Calculated properties

[OFR2] AlLa2Si [Pmc21] (remark: doubtful: it includes the strain energy of another functional's geometry): ΔEf = -0.63 eV per atom
[MACE-MPA-0+D3(BJ) (machine-learned potential)] K4HClBr2 [P2/m], neutral Br vacancy (site 2 of 2), 32-atom cell, from the pure elements: formation energy E_f = 4.70 eV
[DFT-r2SCAN] Os2SiGe [P21] (remark: doubtful): conduction-band effective mass = 1.35 mₑ
[PET-OMat-S+D3(BJ) (machine-learned potential)] AlGa2InSe6(001) slab [C2/c], 6.5 Å film: surface energy σ = 0.36 J/m^2
[DFT-r2SCAN] BiSn3Au3(0001) slab [R-3], 12.1 Å film: surface energy σ = 0.44 J/m^2
[r2SCAN+D3(BJ)] Y2InN [Cmcm], (001) surface, 7.2 Å film: density of states N(E) averaged over approximately EF ± 0.2 eV = 0.601 states/eV per atom
[mBEEF] Na2CsH3(010) slab [Immm], 9.5 Å film: valence band maximum below the vacuum level = 4.41 eV
[DFT-r2SCAN] ZnCuPt2 [P4/mmm], Cd_Zn, 1 in 8: lattice parameter a = 3.968 Å, unit-cell edge length c = 3.554 Å, average bond length at the dopant site (12 nearest neighbors) = 2.758 Å, per-atom volume change ΔV/V0 = 1.405 %
[DFT-PBEsol] TiSrF6(11-20) slab [R-3m], 3.6 Å film: electron affinity (EA) = 4.37 eV
[DFT-PBEsol] TaGe2 [Fmmm]: volume = 15.9 Å³ per atom; vs expt.: TaGe2 (P6222): volume 15.79 Å³/atom (diffraction)
[DFT-PBEsol] CuTiHf(110) slab [I4mm], 6.4 Å film: surface energy σ = 2.15 J/m^2
[DFT-PBEsol] RhPSe [P213], (110) surface, 8.2 Å film: calculated band gap = 0.00 eV